Formula & Space group & Case & experimental value & Functional & Remark & Result \\
\hline
Au-Pd-Sn compound AuPd$_{3}$Sn$_{4}$ & C2/m & - & - & DFT-r2SCAN & - & average DOS within approximately ±0.2 eV of the Fermi level 0.419 states/eV per atom \\
Pt-Mn compound PtMn$_{3}$ & Pm-3m & - & - & r2SCAN+rVV10 & not the ground state & magnetic moment per atom 2.56 μB/atom \\
HgMgH$_{3}$F & Amm2 & at 2 GPa & - & MACE-MPA-0 (machine-learned potential) & - & V/N 12.0 Å^3/atom \\
NiPdSi2 & P21/m & - & - & DFT-PBE & - & crystal density 6.713 g cm⁻³; mean NN distance 2.351 Å; lattice parameter a 5.443 Å; unit-cell parameter b 3.399 Å; cell parameter along the c axis 5.917 Å; β (conventional cell) 90.47 degrees \\
Zintl phase sodium thallide & - & - & - & PW91 & - & average DOS within approximately ±0.2 eV of the Fermi level 0.397 states/eV per atom; mean Fermi velocity ⟨v$_{F}$⟩ 6.636 10⁵ m/s \\
VInTe$_{2}$Se$_{2}$ & P-6m2 & - & - & PBE+D3(BJ) & - & crystal density 6.708 g cm⁻³; mean NN distance 2.735 Å; lattice parameter a 3.713 Å; cell parameter along the c axis 12.00 Å; ⟨d$_{NN}$⟩ (Te site, 3-fold coordination) 2.717 Å \\
B$_{2}$S$_{2}$Te & I4$_{1}$md & uniaxially strained by -2.4% along [110] & - & DFT-PBE & - & average transverse strain 0.507 % \\
Ti2Nb3C2N3 & R3m & at 6 GPa & - & TPSS & - & calculated bandgap 0.00 eV \\
Ca2TiSnO6 & P4/mmm & on the lattice of Pb2TiSnO6 & - & DFT-PBEsol & doubtful & effective mass of electrons 0.66 mₑ \\
Ti$_{3}$C$_{2}$Ge & P6$_{3}$/mmc & uniaxially strained by -2% along [1-100] & - & DFT-PBEsol & - & average transverse strain 0.446 % \\
Na$_{2}$TaOsO$_{6}$ (sodium tantalum osmium oxide) & R-3 & - & - & DFT-PBE & doubtful: it includes the strain energy of another functional's geometry & ΔH$_{f}$ -1.93 eV atom⁻¹ \\
In3AuP4 & Pmmm & - & - & RPBE & - & average DOS within approximately ±0.2 eV of the Fermi level 0.361 states/eV per atom \\
HfWTi$_{2}$O$_{8}$ (hafnium tungsten titanium oxide) & Cmmm & uniaxially strained by -3% along [100] & - & PBEsol+U & - & average DOS within approximately ±0.4 eV of the Fermi level 0.272 states/eV per atom; spin polarization near the Fermi level 65.36 %; largest on-site spin moment 0.968 μ_B \\
TaNb$_{2}$VO$_{10}$ (tantalum niobium vanadium oxide) & Pm & uniaxially strained by +2% along [010] & - & WC & - & calculated bandgap 1.42 eV \\
3C-silicon carbide & - & - & a = 4.359 Å (3C, 300 K), density = 3.217 g/cm³ (β, zincblende, x-ray) & DFT-PBEsol & - & lattice parameter a 4.359 Å; crystal density 3.215 g cm⁻³; mean NN distance 1.888 Å \\
silicon & C2/m & +1.6% equibiaxial strain in (001) & unstrained Si (Fd-3m): volume = 20.02 Å³/atom (diffraction) & DFT-r2SCAN & - & V/N 21.4 Å^3/atom \\
ZrGeSi2O8 & P3m1 & - & - & DFT-r2SCAN & - & hole effective mass m$_{h}$* harmonically averaged over directions 2.036 mₑ \\
Pb2HfZrO6 & I4mm & -1% biaxial strain in the (110) plane & - & PET-OMat-S (machine-learned potential) & - & total energy per atom referenced to zero strain 2.315 meV per atom; mean in-plane normal stress in the tension-positive convention -2.599 GPa \\
ordered AlAs$_{0.5}$Sb$_{0.5}$ & R3m & +1.6% biaxial (0001) strain at constant perpendicular cell length & - & PBE+D3 & - & hole effective mass m$_{h}$* harmonically averaged over directions 0.169 mₑ; mean in-plane normal stress in the tension-positive convention 2.146 GPa \\
Pd-Fe-Pt-Ni compound PdFePtNi & Pmmm & - & - & DFT (LDA) & - & ΔH$_{f}$ -0.08 eV atom⁻¹ \\
hexagonal cadmium telluride & - & relaxed from Cmc2_1 & CdTe (F-43m): formation enthalpy = -24 kcal/mol (300 K) & WC & - & ΔH$_{f}$ -0.38 eV atom⁻¹ \\
CdZn6O7 & Imm2 & - & - & DFT-PBE & - & V/N 13.0 Å^3/atom \\
LuCuO$_{2}$ (lutetium copper oxide) & R-3m & at 1.5 GPa & - & DFT-PBEsol & doubtful & hole effective mass m$_{h}$* harmonically averaged over directions 1.365 mₑ \\
GeSi$_{2}$N$_{4}$ & Pm & - & - & PBE+D3 & - & hole effective mass m$_{h}$* harmonically averaged over directions 1.096 mₑ \\